Simulation summary

| formula | symmetry | system | functional | remark | calculated smallest direct gap [eV] | experiment |
|---|---|---|---|---|---|---|
| rutile GeO2 | P42/mnm | - | DFT-r2SCAN | - | 1.842 | band gap 4.68 eV (rutile, 10 K, optical absorption) |
| ordered Si0.5Ge0.5 | No. 15 | under an applied pressure of 0.5 GPa | DFT-r2SCAN | - | 0.880 | - |
| ordered Al0.25In0.75As | No. 215 | shear strain of +4.5% between the [110] and [001] directions | DFT-HSE06 | doubtful: the step to a band edge, which was taken from another method's bands, may not hold here | 0.610 | - |
| ordered In0.5AlGa0.5O3 | No. 146 | - | DFT-HSE06 | - | 4.560 | - |
| PbZnS2 | P3m1 | on the lattice of PbZnSe2 | HSE06@PBE | - | 1.605 | - |
| ordered Sn0.0625Si0.25Ge0.6875 | No. 6 | +1% isotropic strain within the (010) plane | DFT-HSE06 | - | 0.586 | - |
| K3NbO8 | No. 121 | +1% isotropic strain within the (110) plane | DFT-PBEsol | - | 2.942 | - |
| GaPN2O | No. 8 | (001) biaxial strain, ε∥ = +3%, ε⊥ = 0 | HSE06@PBE | - | 4.575 | - |